ordered Al0.25Ga0.75Te0.375Se0.375S0.25 (Pm, no. 6) / PBE+D3(BJ) / calculated smallest direct gap 0.798 eV
AsBiCaPb2 (P3m1, no. 156) / revPBE / density of states within about 0.2 eV of the Fermi level 0.324 states/eV per atom
GaP (R-3m, no. 166) / HSE06@PBE / calculated smallest direct gap 1.926 eV; vs expt.: GaP (F-43m): smallest direct gap 2.78 eV (298 K, at zone centre)
Au4GaPb (R3), at 6 GPa / RPBE / density of states within about 0.2 eV of the Fermi level 0.315 states/eV per atom
AsBrTa4 (P4mm, no. 99) / MACE-MPA-0 (machine-learned potential) / lowest optical phonon at the zone centre (negative if imaginary) 42.84 cm⁻¹
YNbO4 (P2/c), -2% biaxial strain in the (010) plane / r2SCAN / calculated smallest direct gap 4.151 eV; vs expt.: unstrained YNbO4 (monoclinic fergusonite, C2/c): band gap 4.56 eV (powder, 300 K, diffuse reflectance)
ordered W0.75Mo0.25O3 (P4/mmm, no. 123), under biaxial strain of -1.2% in the (110) plane / r2SCAN / volume 13.6 Å³/atom
ordered W0.5Mo0.5VO5, nanosheet, isotropic in-plane strain of -0.5% / rev-vdW-DF2 / net magnetic moment 0.14 μB/atom
ordered W0.5Mo0.5SSe (P3m1, no. 156) / LDA / mean electron effective mass 0.50 m_e
CrIn2O6 (P-31m, no. 162), +3% [0001] uniaxial strain / PBEsol / lattice constant a 5.163 Å / lattice constant c 4.406 Å / density 6.164 g/cm³ / mean distance to the nearest neighbour 1.915 Å / shortest distance from O to its first shell of neighbours 1.843 Å / longest distance from O to its first shell of neighbours 1.843 Å
NiAuSn8 (C222), +4.5% uniaxial strain along [001], other dimensions held / vdW-DF2 / density of states within about 0.2 eV of the Fermi level 0.442 states/eV per atom
Mo2W (Fmmm, no. 69), -1% [010] uniaxial strain / MACE-MPA-0 (machine-learned potential) / volume 15.8 Å³/atom